DFT results

Al₃PAs₂ in I-4m2, -2% isotropic strain within the (001) plane by GGA-PBEsol → calculated lowest direct bandgap 1.717 eV
gallium telluride in R-3m, uniaxially strained by -0.75% along [11-20] by TM → calculated lowest direct bandgap 0.812 eV [observed: GaTe (P63/mmc): smallest direct gap = 1.45 eV (film, optical transmission)]
In₇PAs₆ in R3m, uniaxially strained by +2% along [11-20] by HSE → calculated lowest direct bandgap 0.361 eV, strain-induced change in total energy 2.828 meV per atom, uniaxial normal stress (compression negative) 1.619 GPa
ZnAl2SnO6 in R3 by QSGW → calculated lowest direct bandgap 6.158 eV
bismuth tungstate in Aea2, -2.25% axial strain along [010] at fixed cross-section by evGW0@r²SCAN → calculated lowest direct bandgap 3.609 eV
SrCaI₄ in P2/m by HSE06+D3 → calculated lowest direct bandgap 4.721 eV
TiGeO4 in Pmc21 by DD-r²SCANH → calculated lowest direct bandgap 5.688 eV
Ti2N2O in I4/mmm by WC → calculated lowest direct bandgap 0.930 eV